DFT results

PET-OMat-S (machine-learned potential) run on gallium(III) telluride [P61, no. 169] finished: volume = 33.2 Å³ per atom
r2SCAN+SOC run on Al4PtGe [P4/mmm, no. 123] finished: volume = 17.8 Å³ per atom
PET-MAD-S 1.6 (machine-learned potential) run on In2AuIrMg4 [P-6m2, no. 187] finished: volume = 19.8 Å³ per atom
PET-OMat-S+D3(BJ) (machine-learned potential) run on fcc Ar [Fm-3m] finished: volume = 39.2 Å³ per atom
PET-OMAD-S (machine-learned potential) run on HgRbCsTe [P4/nmm, no. 129] finished: volume = 40.3 Å³ per atom
PET-MAD-S 1.6 (machine-learned potential) run on TiAg4GeSe2Te4 [Cm, no. 8] finished: volume = 29.4 Å³ per atom
PBEsol run on ordered LiSrAs0.75P0.25 [Pm, no. 6], at 1 GPa finished: volume = 21.7 Å³ per atom
r2SCAN run on Ag6Si2O7 [P2/c], +3% uniaxial strain along [010] finished: volume = 13.6 Å³ per atom; vs expt.: unstrained Ag6Si2O7 (P2/c): volume 13.57 Å³/atom (diffraction)
r2SCAN+D3(BJ)-ATM run on C6F4Br2 [P21/c] finished: volume = 16.1 Å³ per atom
r2SCAN run on K2UO4 [I4/mmm] finished: volume = 17.8 Å³ per atom; vs expt.: volume 17.62 Å³/atom (diffraction)
LDA run on carbon diselenide [P42/mnm, no. 136], at 3 GPa finished: volume = 21.8 Å³ per atom
HSE06 run on Sn2InPd4Sb [Pmm2, no. 25] finished: volume = 18.9 Å³ per atom
PBEsol run on InAg2SbSe4 [I-4m2, no. 119], ε_biax = -1% in the (001) plane finished: volume = 21.9 Å³ per atom
r2SCAN run on AlGaSrS4 [P4/nbm, no. 125] finished: volume = 23.8 Å³ per atom
LDA run on SbSeI [Pnma] finished: volume = 29.5 Å³ per atom; vs expt.: volume 31.15 Å³/atom (diffraction)
r2SCAN run on NbAg3 [P4/nmm] finished: volume = 17.4 Å³ per atom
r2SCAN run on RuIrMnTi [P42/mmc, no. 131] finished: volume = 14.1 Å³ per atom
PBEsol+D3 run on C6F8O4 [P-1, no. 2], at 1.5 GPa finished: volume = 10.4 Å³ per atom
MACE-MPA-0 (machine-learned potential) run on chalcopyrite silver aluminum selenide, uniaxial [001] strain of -1% finished: volume = 25.3 Å³ per atom; vs expt.: unstrained AgAlSe2 (I-42d): volume 23.83 Å³/atom (diffraction)
LDA run on TlY3Mg2 [P-3m1, no. 164] finished: volume = 25.1 Å³ per atom
r2SCAN run on Sn3GeSe4 [R3m], +1% uniaxial strain along [0001] finished: volume = 27.2 Å³ per atom
r2SCAN run on ordered Ba0.5Sr0.5HBr2 [Pm, no. 6] finished: volume = 28.5 Å³ per atom
r2SCAN run on ordered Na0.75Li0.25GaC [P-6m2, no. 187] finished: volume = 14.7 Å³ per atom
rev-vdW-DF2 run on Pt2TiS5Se [Cm, no. 8], uniaxial [100] strain of +0.75% finished: volume = 19.3 Å³ per atom
PET-MAD-S 1.6 (machine-learned potential) run on Nb3B2 [P4/mbm, no. 127] finished: volume = 12.7 Å³ per atom
PBEsol run on ZrTi7Au2Ag2 [I4mm], +1.5% biaxial strain in the (001) plane finished: volume = 17.2 Å³ per atom
PBEsol run on Ca3STe2 [P-3m1, no. 164] finished: volume = 28.0 Å³ per atom
PBEsol run on Ga2Zn2Y [I4/mmm, no. 139] finished: volume = 17.6 Å³ per atom
LDA run on Sb3Se4 [R-3m, no. 166] finished: volume = 26.4 Å³ per atom
PBEsol run on ordered Hf1.5Zr0.5C [C2/m, no. 12] finished: volume = 16.2 Å³ per atom
r2SCAN+D3(BJ) run on HfS2Br2 [C2/m, no. 12], ε_biax = +4.5% in the (001) plane finished: volume = 27.6 Å³ per atom
r2SCAN run on Sn4Ge2Se3Te3 [P2/m, no. 10], ε_biax = -1% in the (001) plane finished: volume = 27.5 Å³ per atom